DFT results

Compound & Symmetry & Method & Result & measured \\
\hline
Ca3AsBr3 & #221 & HSE06 hybrid DFT & calculated minimum vertical gap between the valence and conduction bands 2.53 eV; calculated fundamental gap including spin–orbit effects 2.45 eV & - \\
InGa4As4P & R3m & HSE06 hybrid DFT & calculated minimum vertical gap between the valence and conduction bands 1.31 eV & - \\
tausonite (strontium titanium trioxide) & - & HSE06 hybrid DFT & calculated minimum vertical gap between the valence and conduction bands 3.71 eV; calculated fundamental gap including spin–orbit effects 3.32 eV & smallest direct gap = 3.85 eV (spectroscopic ellipsometry at room temperature), band gap = 3.25 eV (perovskite, ellipsometry) \\
InAl3Sb4 & P-43m & HSE06 hybrid DFT & calculated minimum vertical gap between the valence and conduction bands 1.51 eV; calculated fundamental gap including spin–orbit effects 1.27 eV & - \\
HfO$_{4}$Sn & P2/c, No. 13 & HSE06 hybrid DFT & calculated minimum vertical gap between the valence and conduction bands 5.25 eV; calculated fundamental gap including spin–orbit effects 5.21 eV & - \\
orthorhombic perovskite strontium hafnium oxide & Pnma, No. 62 & HSE06 hybrid DFT & calculated minimum vertical gap between the valence and conduction bands 5.86 eV; calculated fundamental gap including spin–orbit effects 5.75 eV & SrHfO3 (Pnma): band gap = 6.1 eV (film, spectroscopic ellipsometry) \\
pyrochlore Y2Hf2O7 & Fd-3m & HSE06 hybrid DFT & calculated minimum vertical gap between the valence and conduction bands 4.80 eV; calculated fundamental gap including spin–orbit effects 4.72 eV & - \\